Simulation summary

compound, symmetry, case, functional, remark, result, experiment
WSbO5, P2_1/c, -, r2SCAN+rVV10, -, net moment 0.00 μB per atom, -
HfN2 (213) surface, I4/mcm, -, DFT-r2SCAN, -, work function 2.57 eV, -
Hf7Si, P2_1/m, -, DFT-r2SCAN, -, density 12.58 g/cm³; energy above competing phases 66 meV/atom; cohesive energy 6.38 eV/atom; states at Fermi level 0.61 per eV per atom, -
Cs2Cd3S6, C2/c, -, r2SCAN+rVV10, -, net moment 0.00 μB per atom, -
AlSi3N5, P2_1/m, -, DFT-r2SCAN, -, energy of formation -1.29 eV per atom, -
CuSiO3, P2_1/m, -, r2SCAN+U, -, volume 12.3 Å³ per atom, CuSiO3 (R-3): volume = 15.50 Å³/atom (diffraction)
Si3As2S3, P-3m1, -, r2SCAN+rVV10, -, density 3.30 g/cm³; energy above competing phases 243 meV/atom; cohesive energy 3.95 eV/atom; states at Fermi level 0.11 per eV per atom, -
ReFeNi2, Pmmm, -, DFT-r2SCAN, -, volume 12.0 Å³ per atom, -
SrFeSi2O6, Pbcn, -, r2SCAN+U, -, largest atomic moment 3.51 μB; magnetisation 0.00 T; lead of parallel spins over the best other order -2 meV per magnetic atom, -
Ag2CdSnTe4, P-42m, -, DFT-r2SCAN, -, shear modulus 13 GPa; Young's modulus 35 GPa, -
Y2TiN2, I4/mmm, -, "PET-OMat, harmonic, on a structure that the potential relaxed and DFT didn't", -, "lowest optical phonon at Γ (negative if imaginary) by a learned potential 160 cm⁻¹; highest phonon at Γ without the LO shift by a learned potential 576 cm⁻¹; lowest phonon among the waves that double the cell (negative if imaginary) by a learned potential 93 cm⁻¹; most imaginary phonon (negative, or 0 if there is none) by a learned potential 0 cm⁻¹; top of the phonon spectrum by a learned potential 576 cm⁻¹; mean phonon frequency by a learned potential 285 cm⁻¹", -
CaSeO4, Ima2, -, DFT-r2SCAN, -, energy of formation -1.36 eV per atom, CaSeO4 (phase not stated): formation enthalpy = -265.25 kcal/mol (298 K)
Mn3PdGa8, P4/mmm, -, DFT-r2SCAN, -, volume 16.8 Å³ per atom, -
FePdGe2, P2_1/m, -, DFT-r2SCAN, -, volume 14.9 Å³ per atom, -
Re3Fe4Pd, P-6m2, -, DFT-r2SCAN, -, largest atomic moment 2.76 μB; magnetisation 0.00 T; size of the spin polarisation at Fermi level 0.00 %; lead of parallel spins over the best other order -198 meV per magnetic atom, -
AlPO4, I4/m, compare: structure, DFT-PBEsol, -, volume in PBEsol 13.03 Å³ per atom; formation energy in PBEsol -2.409 eV per atom, "AlPO4 (P3121): volume = 12.86 Å³/atom (diffraction); AlPO4 (phase not stated): formation enthalpy = -1733.8 kJ/mol (single crystal, 298 K)"
Li2Fe2Ru2O9, P3c1, -, DFT-r2SCAN, -, bulk modulus 169 GPa, -
Ba2CuSbO6, Fm-3m, -, r2SCAN+U, -, density 6.99 g/cm³; energy above competing phases 60 meV/atom; states at Fermi level 0.09 per eV per atom, -
MgBe2WN4, I-42m, -, r2SCAN+rVV10, -, net moment 0.00 μB per atom, -
Co3WN5, P3m1, -, DFT-r2SCAN, the magnetic order is undecided, net moment 0.04 μB per atom, -
Sc2Fe3Ru, P6_3/mmc, -, DFT-PBEsol, -, density 7.15 g/cm³; energy above competing phases -10 meV/atom; states at Fermi level 0.86 per eV per atom, -
Ge2TcO6, P-31m, (2-1-11) surface, DFT-r2SCAN, -, surface energy 1.77 J/m², -
wurtzite MgTe (10-10) surface, -, -, r2SCAN+rVV10, -, ionization potential 6.08 eV, -
ZrO2(CO2), C2, spin-unpolarized, r2SCAN+rVV10, -, volume 12.6 Å³ per atom, -